Simulation summary

GGA-PBEsol run on tetragonal Y₄Na₄Ba (I4/mmm) finished: cell volume per atom = 34.0 Å^3/atom
HSE run on orthorhombic cadmium diphosphide, under 2 GPa pressure finished: a-axis lattice constant = 9.865 Å, lattice parameter b = 5.380 Å, cell parameter along the c axis = 5.140 Å, mass per unit volume = 4.245 g cm⁻³, mean distance to the closest neighbouring atom = 2.278 Å, min. P–1NN distance = 2.153 Å [lab value: CdP2 (Pna21): a = 9.9, b = 5.408, c = 5.171 Å (diffraction, on the paper's own axes); CdP2 (α, Pna21) at ambient pressure: density 4.19 g/cm³ (single crystal, directly measured density)]
HSE run on Pb2Hg2SSe3 (P3m1) finished: calculated band-gap energy = 1.02 eV
SCAN run on PdNi2B (Cmcm), +0.5% biaxial strain in the (001) plane finished: density of states N(E) averaged over approximately E_F ± 0.2 eV = 0.610 states/eV per atom
HSE run on Mn6Fe3Co2Ni (Cm), +0.5% biaxial strain in the (001) plane finished: calculated band-gap energy = 0.00 eV
sX-LDA run on rhombohedral Al₃NiSc₂ (R3̄m) finished: density of states N(E) averaged over approximately E_F ± 0.2 eV = 0.555 states/eV per atom
PET-OMAD-S (machine-learned potential) run on orthorhombic InSn₂AgTe₄ (Cmmm) finished: total-energy difference E − E(ordered P2/m) = 3.229 meV/atom
HSE run on trigonal ordered Cd₀.₆₂₅Hg₀.₃₇₅S (P3m1) finished: calculated band-gap energy = 1.24 eV
mBJ run on tetragonal Ga₂BeSiN₄ (I4̄2m) finished: calculated band-gap energy = 4.50 eV
DFT-LDA run on trigonal YLaCN₂O₂ (P3m1) finished: m_e* = 0.89 m0
HSE run on hexagonal Ga₂SrP₂ (P6₃/mmc) finished: calculated band-gap energy = 0.64 eV
r²SCAN run on cubic ZrPt₃O (Pm3̄m), using the Ti₃ZrO cell parameters finished: K_0 = 225 GPa